Calculated properties

Q: What does PBE0@PBE give for MoWO6 (P4cc, No. 103)?
A: The calculated band gap is 3.12 eV.

Task: estimate the BLYP result for Ag3AsO3 (R3c, No. 161) (ε_biax = +2% in the (0001) plane).
Answer: calculated band gap 2.08 eV

Q: What does PBE0 give for Ti2SnO6 (C2) (-1% biaxial strain in the (001) plane)?
A: The calculated band gap is 6.10 eV.

Q: What does DFT (r2SCAN) give for Ti2SrCaO6 (Pmm2, No. 25) (ε_biax = -1.5% in the (001) plane)?
A: The calculated band gap is 2.50 eV.

Task: estimate the PBE0@PBE result for Zr2BaCaO6 (P4/mmm, No. 123).
Answer: calculated band gap 5.78 eV

Task: estimate the DFT-PBEsol result for Al4Cu2Ni3Pt (P3m1, No. 156) (ε_biax = -0.5% in the (10-10) plane).
Answer: calculated band gap 0.00 eV

Task: estimate the DFT-PBE result for 4H-SiC.
Answer: calculated band gap 2.22 eV
When SiC (P63mc) is measured, the band gap is 3.2 eV (4H, 298 K).

Q: What does hybrid DFT (HSE06) give for CaC2-type BaO2 (ε_[100] = +1%, uniaxial)?
A: The calculated band gap is 3.72 eV.

Q: What does WC give for Co3FeNb2 (P63/mmc, No. 194)?
A: The calculated band gap is 0.00 eV.

Q: What does DFT (r2SCAN) give for TiSnBa2O6 (P4/mmm, No. 123)?
A: The calculated band gap is 2.27 eV.

Task: estimate the DFT (r2SCAN) result for argutite (GeO2).
Answer: calculated band gap 1.77 eV
In experiments on GeO2 (P42/mnm), the band gap is 4.68 eV (rutile, 10 K, optical absorption).

Q: What does HSE06@PBE give for AlInO3 (R32, No. 155) (ε_biax = -2% in the (10-10) plane)?
A: The calculated band gap is 4.30 eV.

Task: estimate the B3LYP result for LaN3O6 (R3m).
Answer: calculated band gap 4.42 eV

Task: estimate the B3LYP result for HfZrPb2O6 (P4/mmm, No. 123).
Answer: calculated band gap 3.99 eV

Q: What does GLLB-SC give for SnGeSSe (Pm, No. 6)?
A: The calculated band gap is 1.10 eV.

Q: What does WC give for MnMgGe (P4/nmm, No. 129) (ε_[001] = -2.25%, uniaxial)?
A: The calculated band gap is 0.00 eV.